First-principles data

cubic strontium titanate, uniaxial strain ε = +1% along [110] by LDA -> energy relative to the unstrained cell 1.101 meV/atom, uniaxial stress, positive in tension 3.130 GPa
hcp Ag in P63/mmc by revPBE -> density of states within about 0.2 eV of the Fermi level 0.289 states/eV per atom, mean Fermi velocity 13.39 10⁵ m/s
MnFePt<sub>6</sub> in #123, cell parameters taken from MnFeNi<sub>6</sub> by BLYP -> net moment 0.9 μB per atom
Ru<sub>4</sub>PtCu<sub>4</sub>Al<sub>3</sub> in #8, (001) biaxial strain, ε = +1% by PBE -> lattice constant a 8.271 Å, lattice constant b 4.821 Å, lattice constant c 8.425 Å, density 9.472 g/cm³, mean distance to the nearest neighbour 2.437 Å, shortest distance from Pt to its first shell of neighbours 2.392 Å
defect chalcopyrite zinc indium telluride, at 1.5 gigapascals by PBEsol -> volume 31 Å³ per atom
Zn<sub>6</sub>S<sub>5</sub>Te in #8, uniaxial strain ε = +1% along [100] by Stillinger-Weber (force field) -> volume 22 Å³ per atom
CoNi<sub>3</sub>GeSi<sub>3</sub> in #6, +4.5% shear, axes [100] and [010] by PBEsol -> density of states within about 0.2 eV of the Fermi level 0.279 states/eV per atom, energy relative to the unstrained cell 10.88 meV/atom, shear stress 6.414 GPa
SiSn in Fm-3m by PBE (remark: without LO-TO splitting) -> top optical phonon 183 cm⁻¹
NbMo in #65, at 16 gigapascals by LDA -> volume 15 Å³ per atom
BiSb<sub>3</sub>SeTe<sub>5</sub> in #8 by SevenNet-0+D3(BJ) (machine-learned potential) -> volume 31 Å³ per atom
Mg<sub>2</sub>CdZn<sub>3</sub>O<sub>6</sub> in #8, uniaxial strain ε = -1.5% along [001] by PBEsol (remark: without LO-TO splitting) -> top optical phonon 576 cm⁻¹
Sc<sub>3</sub>HfIr<sub>8</sub> in #160 by PET-OMat-S (machine-learned potential) -> energy of formation -0.7 eV per atom
NaTlSb<sub>2</sub>Se<sub>4</sub> in #12 by SevenNet-0 (machine-learned potential) -> volume 28 Å³ per atom
MnFe3Pt2Co2 in Pmmm by PET-OMat-S (machine-learned potential) -> lowest optical phonon at the zone centre (negative if imaginary) 93.15 cm⁻¹
6H-silicon carbide in #186, initialized in form 2 of P63mc by Tersoff (force field) -> energy relative to the P3m1 structure -408.9 meV/atom
TlAlPAs in #156, cell parameters taken from InAlPAs by HSE06 -> calculated band gap 0.5 eV
Hf<sub>2</sub>Zr<sub>2</sub>NbN<sub>5</sub> in #8 by PET-OMat-S (machine-learned potential) -> bulk modulus 253 GPa
NbWS4, sheet, +0.8% biaxial strain in its plane by PBEsol -> density of states within about 0.2 eV of the Fermi level 0.418 states/eV per atom, energy relative to the unstrained cell 1.983 meV/atom, mean in-plane stress, positive in tension 1.335 N/m
Os<sub>3</sub>Ga in #225 by PET-OMat-S (machine-learned potential) -> energy of formation 0.4 eV per atom
ordered PbZr<sub>0.5</sub>Ti<sub>0.5</sub>O<sub>3</sub> in #107 by PBE -> volume 14 Å³ per atom
beta-HgS in F-43m by AM05 -> volume 26 Å³ per atom [lab value: volume 25.05 Å³/atom (diffraction)]
Mo₃ReS₈ in Pmm2 by r2SCAN+D3(BJ) -> longest distance from Re to its first shell of neighbours 2.401 Å
ordered Sn<sub>0.5</sub>Si<sub>0.5</sub>O<sub>2</sub> in #65, +1% axial strain along [100] at fixed cross-section by HSE06@PBE -> calculated smallest direct gap 3.516 eV
HfTi<sub>2</sub>N<sub>3</sub> in #164, (11-20) biaxial strain, ε = +0.8% by PBEsol -> volume 10 Å³ per atom
GeSi<sub>2</sub> in #119, (001) biaxial strain, ε = +1% by GFN1-xTB (tight binding) -> lowest optical phonon at the zone centre (negative if imaginary) 83.55 cm⁻¹
Ba<sub>3</sub>Zr<sub>2</sub>SnO<sub>9</sub> in #164 by SevenNet-l3i5 (machine-learned potential) -> elastic constant C44 92.24 GPa, Poisson's ratio (Hill average) 0.252, longitudinal speed of sound in a polycrystal 6.508 km/s, transverse speed of sound in a polycrystal 3.746 km/s, elastic Debye temperature 500.7 K
ZrWN2 in P-6m2 by PBE -> energy of formation -0.8 eV per atom
YGa2 in P6/mmm by WC -> density of states within about 0.2 eV of the Fermi level 0.411 states/eV per atom, mean Fermi velocity 6.389 10⁵ m/s
Si<sub>3</sub>TiO<sub>8</sub> in #65 by r2SCAN -> mean electron mass 0.70 electron masses
TiSi<sub>7</sub>C<sub>8</sub> in #156 by LDA -> hole mass (harmonic mean over directions) 0.851 m_e
HfVS<sub>4</sub> in #11 by HSE06 -> largest spin moment on one atom 1.220 μB
YAgCoF6 in P321 by PBE+U -> net moment 0.3 μB per atom